SCAN predicts that sulvanite copper niobium selenide (space group P-43m, No. 215) has a volume of 22.3 Å³ per atom.
DFT (r2SCAN) gives chalcopyrite AgFeSe2 a volume of 24.0 Å³ per atom.
revPBE predicts that tetragonal lutetium nickel borocarbide (space group I4/mmm, No. 139) has a volume of 10.8 Å³ per atom.
DFT-PBE predicts that Pt5Se4 (space group P21/c) has a volume of 19.2 Å³ per atom. Experimentally, it has a volume of 18.35 Å³/atom (diffraction).
BLYP gives LiF (space group Fm-3m) a volume of 8.5 Å³ per atom. Measurements on it find a volume of 8.17 Å³/atom (diffraction).
BLYP gives hexagonal Nd3Ga3Ge2O10S3 (space group P-62c, No. 190) a volume of 16.5 Å³ per atom.
BLYP predicts that monoclinic Sr2YbNbO6 (space group P21/c, No. 14) has a volume of 14.6 Å³ per atom. Experiment gives it a volume of 13.83 Å³/atom (295 K, diffraction).
optB88-vdW predicts that monoclinic KInS2 (space group C2/c, No. 15) has a volume of 28.3 Å³ per atom. In the lab, it shows a volume of 27.91 Å³/atom (diffraction).
optB86b-vdW gives K2NiF4-type Ba2ZrS4 a volume of 27.5 Å³ per atom.
RPBE predicts that monoclinic potassium hexafluoroyttrate (space group P21/c, No. 14) has a volume of 21.0 Å³ per atom.
revTPSS gives orthorhombic lanthanum nickel carbide (space group Amm2, No. 38) a volume of 13.7 Å³ per atom.
DFT (r2SCAN) predicts that orthorhombic La4FeSb2Se10 (space group Pbcm, No. 57) has a volume of 25.7 Å³ per atom. When it is measured, the volume is 25.19 Å³/atom (293 K, diffraction).
RPBE gives Li2MoO4 (space group R-3) a volume of 14.8 Å³ per atom. Experimentally, it has a volume of 13.49 Å³/atom (150 K, diffraction).
r2SCAN+rVV10 predicts that tetragonal zirconium trialuminide has a volume of 17.1 Å³ per atom. In the lab, it shows a volume of 17.26 Å³/atom (diffraction).
hybrid DFT (HSE06) predicts that L12 YPd3 has a volume of 17.2 Å³ per atom. Measurements on YPd3 (Pm-3m) find a volume of 16.74 Å³/atom (diffraction).
DFT-PBEsol predicts that tetragonal K2Ce(PO4)2 (space group I41/amd, No. 141) has a volume of 16.0 Å³ per atom. As measured, it has a volume of 15.86 Å³/atom (diffraction).